We ran HSE06 on Mo6 Ta1 (R-3m, rhombohedral) and found that its cell volume per atom is 16 Å^3/atom. When stannite-type Cu2ZnSiSe4 is calculated with PBEsol, the calculated Eg is 0.4 eV. When Cu2ZnSiSe4 (wurtz-stannite, Pmn21) is measured, the band gap is 2.2 eV (indirect, E parallel to c, extrapolated to 0 K). We ran r2SCAN on Al2 N5 Sc3 (C2/m, monoclinic) and found that its lowest optical-branch frequency at the BZ center (negative for an imaginary mode) is 121.9 cm-1. We ran LDA on full-Heusler MnCo2Sn (+3% biaxial strain in the (001) plane) and found that its cell volume per atom is 13 Å^3/atom. In experiments on unstrained MnCo2Sn (Fm-3m), the volume is 13.57 Å³/atom (diffraction). When Cu3 Y1 Zn2 (Cmmm, orthorhombic) is calculated with PET-MAD-S 1.6 (machine-learned potential), the Hill-averaged shear modulus GH is 43.39 GPa, the E_VRH is 113.1 GPa, the ν_VRH is 0.303, the speed of sound (longitudinal, polycrystalline) is 4.551 km s⁻¹, the transverse elastic wave velocity in the polycrystal is 2.417 km s⁻¹ and the ΘD (elastic) is 324.0 K. We ran PET-OMAD-S (machine-learned potential) on Li2AlO2F (P-3m1) and found that its lowest optical-branch frequency at the BZ center (negative for an imaginary mode) is 145.8 cm-1, its average κL at room temperature is 12.57 W m⁻¹ K⁻¹, its κL (⊥ c, 300 K) is 16.02 W m⁻¹ K⁻¹, its lattice contribution to the c-axis thermal conductivity at room temperature is 5.652 W m⁻¹ K⁻¹ and its mean phonon thermal conductivity κph at room temperature, excluding phonon-isotope scattering is 12.72 W m⁻¹ K⁻¹. When As4 Ge1 K3 Rb1 Sn1 (P1, triclinic) is calculated with MACE-MPA-0 (machine-learned potential), the incompressibility is 22 GPa. When KMgCuS2 (P2/c) (at 1.5 GPa) is calculated with PBEsol (remark: without LO-TO splitting), the highest phonon wavenumber at q = 0 (without LO–TO splitting) is 426 cm-1.